Computed values

According to PBEsol, Al$_{2}$Se$_{2}$Te in I4$_{1}$md (remark: doubtful) has a hole mass (harmonic mean over directions) of 0.524 m_e.
According to HSEsol, Al$_{4}$NiPtRh$_{2}$ in R$\bar{3}$m (+1.5% shear deformation between [1$\bar{1}$00] and [0001]) has a density of states within about 0.2 eV of the Fermi level of 0.383 states/eV per atom, an energy relative to the unstrained cell of -1.232 meV/atom and a shear stress of -1.916 GPa.
According to DSH, Zn2CdSe2Te in Cmc21 has a calculated band gap of 2.42 eV.
At the HSE06 level, MoHf$_{2}$SiC$_{4}$ in P3m1 shows a bulk modulus of 189 GPa.
According to rSCAN, CdMg$_{2}$Ba$_{3}$O$_{6}$ in C2 has a mean electron mass of 0.46 electron masses.
At the r2SCAN+SOC level, ZnPt$_{2}$ScLa in I$\bar{4}$m2 (biaxial ε$_{∥}$ = +3%, (001) plane) shows a density of states within about 0.2 eV of the Fermi level of 0.692 states/eV per atom, an energy relative to the unstrained cell of 13.86 meV/atom and a mean in-plane stress, positive in tension of 3.357 GPa.
According to PET-MAD-S 1.6 (machine-learned potential), VTlF$_{6}$ in R$\bar{3}$m has a volume of 15.3 Å³ per atom.
According to GW (G0W0 from r2SCAN), Al$_{2}$GaSc$_{2}$N$_{5}$ in R3m (constrained to the Sc$_{2}$InAl$_{2}$N$_{5}$ lattice) has a calculated band gap of 1.96 eV.
According to HSE06, TlO in I4/mmm (on the lattice of InO) has a calculated band gap of 0.21 eV.
According to rVV10, tantalum dioxide (TaO$_{2}$) in P$\bar{3}$m1 (remark: without LO-TO splitting) has a top optical phonon of 561 cm⁻¹.
At the r²SCAN level, Li$_{2}$GeMoN$_{4}$ in I$\bar{4}$ (biaxial ε$_{∥}$ = +2%, (001) plane) shows a volume of 12.1 Å³ per atom.
At the r2SCAN+D3(BJ) level, TiPt2S6 in C2/m shows a hole mass (harmonic mean over directions) of 1.188 m_e.
According to LDA, GaVF$_{6}$ in R$\bar{3}$ (biaxial ε$_{∥}$ = +2.25%, (0001) plane) (remark: doubtful: it relaxed to a cell whose proportions differ from the given one's by over 8%) has a lowest optical phonon at the zone centre (negative if imaginary) of 169.8 cm⁻¹.
At the LDA (VWN) level, Ta$_{2}$Ge in I4/mmm shows a density of states within about 0.2 eV of the Fermi level of 0.502 states/eV per atom and a mean Fermi velocity of 5.244 10⁵ m/s.
According to HSE06, Al$_{3}$C in R$\bar{3}$m has a density of states within about 0.2 eV of the Fermi level of 0.214 states/eV per atom and a mean Fermi velocity of 9.656 10⁵ m/s.
At the LDA level, rock-salt zirconium monoxide in Fm$\bar{3}$m shows a calculated band gap of 0.00 eV.
According to optB88-vdW, K$_{2}$RbH$_{2}$F in I4/mmm (biaxial ε$_{∥}$ = +1.5%, (001) plane) has an energy relative to the unstrained cell of 1.199 meV/atom and a mean in-plane stress, positive in tension of 0.721 GPa.
At the HSE06 level, AgCuSb in P4/nmm shows a bulk modulus of 83 GPa.
According to PBEsol, CaAu2Si2 in Fmmm has a density of states within about 0.4 eV of the Fermi level of 0.297 states/eV per atom.
According to HISS, InB$_{4}$N$_{2}$As$_{3}$ in R3m has a calculated band gap of 0.00 eV.
At the r²SCAN level, potassium (K) in Im$\bar{3}$m (biaxial ε$_{∥}$ = -2%, (001) plane) shows a volume of 75.7 Å³ per atom. Experimentally, unstrained K (Im-3m) has a volume of 75.62 Å³/atom (diffraction).
According to r2SCAN+rVV10, MoW$_{2}$GeC$_{4}$ in P3m1 has a volume of 12.5 Å³ per atom.
At the HSE06 level, ZnMg3S3Se in R3m (+1.5% biaxial strain in the (11-20) plane, other dimensions held) shows a calculated band gap of 3.14 eV.
At the r²SCAN level, Al$_{2}$InNP$_{2}$ in Imm2 shows a volume of 18.3 Å³ per atom.
At the PBEsol level, Zn$_{3}$TeS$_{2}$ in I2$_{1}$2$_{1}$2$_{1}$ (biaxially strained by +3% in the (001) plane, cell otherwise fixed) shows a lowest optical phonon at the zone centre (negative if imaginary) of 48.41 cm⁻¹.
At the r2SCAN+D3(BJ) level, TiHfS$_{6}$ in Pm (remark: without LO-TO splitting) shows a top optical phonon of 576 cm⁻¹.
According to HSE06, strontium iron niobate (Sr$_{2}$FeNbO$_{6}$) in Fm$\bar{3}$m (remark: not the ground state) has a largest spin moment on one atom of 4.183 μB.
At the GW (G0W0 from HSE06) level, CsK2Br3 in Immm (at 4 GPa) shows a calculated smallest direct gap of 7.454 eV.
At the PET-OMAD-S (machine-learned potential) level, Zn$_{2}$MgSrGe$_{2}$ in P$\bar{3}$m1 shows a shear modulus (Hill average) of 24.48 GPa, a Young's modulus (Hill average) of 63.99 GPa, an elastic constant C11 of 127.8 GPa, an elastic constant C12 of 41.31 GPa, an elastic constant C13 of 32.98 GPa and an elastic constant C33 of 61.51 GPa.
According to MACE-MPA-0 (machine-learned potential), Sm$_{2}$BaO$_{3}$ in P$\bar{3}$m1 has a volume of 17.0 Å³ per atom.
According to PBEsol, tetragonal yttrium dicarbide in I4/mmm (+2% strain applied along the [110] axis) has a lowest optical phonon at the zone centre (negative if imaginary) of 302.3 cm⁻¹.
At the PBEsol level, AlCu$_{2}$LaMg in I$\bar{4}$m2 shows a lattice constant a of 4.150 Å, a lattice constant c of 11.19 Å, a density of 5.470 g/cm³ and a mean distance to the nearest neighbour of 2.660 Å.